Simulation summary

With r2SCAN, we obtain for rhombohedral NbNi$_{3}$ in R$\bar{3}$m (remark: doubtful: the average over energy may be far from the value at the Fermi level itself, and can even change the other way) a density of electronic states g(E) within roughly 0.4 eV on either side of the Fermi level of 0.762 states/eV per atom.
Calculations on tetragonal NaInGeS$_{4}$ in I$\bar{4}$ with HSE06 yield a ΔE$_{f}$ of -0.74 eV/atom.
With HSE06, we obtain for orthorhombic Ba$_{2}$MgAs$_{2}$ in Ibam a cell volume per atom of 31.9 Å^3/atom.
With SevenNet-0 (machine-learned potential), we obtain for monoclinic PtPdNiSi$_{3}$ in Pm a cell volume per atom of 13.7 Å^3/atom.
Calculations on rutile-type tungsten dioxide with r²SCAN+rVV10 (remark: doubtful: it includes the strain energy of another functional's geometry) yield an energy relative to the R3m phase of 38.05 meV atom⁻¹.
With HSE06, we obtain for InCr4NiSe8 in F-43m (+2.25% uniaxial strain along [001]) (remark: doubtful) a maximum local spin moment of 3.241 μB.
Calculations on rhombohedral Zr$_{5}$Si$_{4}$ in R$\bar{3}$m with MACE-MPA-0 (machine-learned potential) yield a ΔE$_{f}$ of -0.59 eV/atom. In the lab, Zr5Si4 (P41212) shows a formation enthalpy of -195.3 kcal/mol (298 K).
Calculations on monoclinic Ta$_{2}$Pt$_{2}$SiGe in Pm with PBEsol yield a cell volume per atom of 15.6 Å^3/atom.
Calculations on Sr2Cu2BiSb in P-4m2 with HISS+SOC yield a cell volume per atom of 26.7 Å^3/atom.
With LDA, we obtain for cubic SrAg$_{5}$ in F$\bar{4}$3m a ΔE$_{f}$ of -0.15 eV/atom.
With HSE06+BSE, we obtain for Y2ZnSnO6 in C2/m (at 7.5 GPa) a reflectance (589 nm) of 12.30 % and an optical constant n at 589 nm of 2.080.
Calculations on tetragonal Sr$_{2}$CuO$_{2}$Cl$_{2}$ (strontium copper oxychloride) in I4/mmm with GAM (remark: doubtful: it includes the strain energy of another functional's geometry) yield a ΔE$_{f}$ of -1.82 eV/atom.
Calculations on monoclinic PdCu$_{6}$Al$_{7}$ in P2/m with BEEF-vdW yield a calculated energy band gap of 0.00 eV.
With r2SCAN, we obtain for orthorhombic Cr$_{3}$Al$_{2}$B$_{2}$ in Cmmm (+1% (001) biaxial strain) (remark: not the ground state) a maximum distance from Al to its first-shell neighbors of 2.275 Å and a strain perpendicular to the (001) plane of -0.538 %.
With PBEsol, we obtain for orthorhombic LaZn$_{2}$GeC in Cmcm a reflectance (589 nm) of 48.51 %, an optical constant n at 589 nm of 3.178, an imaginary part of the refractive index at 589 nm of 2.690, an optical constant n at 193 nm of 1.202 and an imaginary part of the refractive index at 193 nm of 2.031.
Calculations on orthorhombic CuW$_{3}$ in Immm with r2SCAN yield a ρ of 16.90 g/cm^3, a mean nearest-neighbour (NN) spacing of 2.662 Å, an a-axis length of 3.257 Å, a length of lattice vector b of 4.347 Å, a c of 8.535 Å and an average distance from the Cu site to its 14 nearest neighbors of 2.880 Å.
With LDA, we obtain for triclinic C$_{4}$H$_{10}$Se in P1 (+1% (010) biaxial strain) (remark: doubtful) an electron effective mass m* of 1.51 mₑ.
Calculations on orthorhombic NiCo$_{2}$Ge$_{2}$ in Pmma with PBEsol yield a ΔE$_{f}$ of -0.32 eV/atom.
Calculations on orthorhombic Mg$_{2}$MnSe$_{3}$ in Imm2 with MS2 (remark: doubtful) yield an orientationally averaged effective hole mass (harmonic average) of 0.522 mₑ.
With PBEsol, we obtain for monoclinic CsRbAgAs in P2$_{1}$/m (with the lattice vectors of CsRbAgSb) an electron effective mass m* of 0.23 mₑ.
With M06-HF, we obtain for orthorhombic BaCu$_{2}$Se$_{2}$ in Pnma (ε$_{biax}$ = +2.4% in the (001) plane, all other strains zero) a calculated energy band gap of 6.97 eV. When unstrained BaCu2Se2 (Pnma) is measured, the band gap is 1.63 eV (diffuse reflectance).
Calculations on Ca4CuO5 in I4/m with PBEsol yield a density of electronic states g(E) within roughly 0.2 eV on either side of the Fermi level of 0.333 states/eV per atom, a spin polarization ratio near the Fermi energy of -96.04 % and a maximum local spin moment of 0.544 μB.
Calculations on rhombohedral BaTiP$_{2}$ in R$\bar{3}$m with WC (remark: doubtful: it includes the strain energy of another functional's geometry) yield a ΔE$_{f}$ of -0.96 eV/atom.
Calculations on Ba2SrCl6 in P-62m with r²SCAN+D3(BJ) yield an electron effective mass m* of 0.58 mₑ.
Calculations on monoclinic Ga$_{7}$N$_{2}$P$_{2}$As$_{3}$ in Cm with SevenNet-0 (machine-learned potential) yield a cell volume per atom of 19.3 Å^3/atom.
With r2SCAN, we obtain for Y3Cd4Al2 in C2/m a cell volume per atom of 23.3 Å^3/atom.
Calculations on trigonal PdAuIn$_{2}$ in P$\bar{3}$m1 with MACE-MPA-0 (machine-learned potential) (remark: without LO-TO splitting) yield a top zone-centre optical mode of 159 cm^-1.
Calculations on Mn2FeAl in Fm-3m with WC (remark: not the ground state) yield a net spin moment of 1.73 μB per atom.
With MACE-MPA-0 (machine-learned potential), we obtain for Hf2WCr2Mo in C2/m a lowest zone-center optical phonon frequency (negative if imaginary) of 102.4 cm^-1.
With PBEsol, we obtain for orthorhombic Eu$_{2}$MgZnAl$_{6}$ in C222 (-1.5% (100) biaxial strain) a density of electronic states g(E) within roughly 0.2 eV on either side of the Fermi level of 0.910 states/eV per atom, a spin polarization ratio near the Fermi energy of 70.53 %, a maximum local spin moment of 6.773 μB, a strain energy of 4.206 meV atom⁻¹ and a ⟨σ$_{∥}$⟩ (tension positive) of -2.166 GPa.
With PBEsol, we obtain for In4Bi in C2/m an a-axis length of 10.51 Å, a length of lattice vector b of 4.611 Å, a c of 7.438 Å, a ρ of 8.234 g/cm^3, a mean nearest-neighbour (NN) spacing of 3.259 Å and a β angle of the conventional unit cell of 131.6 °.
With MACE-MPA-0 (machine-learned potential), we obtain for hexagonal CoCuBi$_{3}$ in P6$_{3}$mc a cell volume per atom of 23.2 Å^3/atom.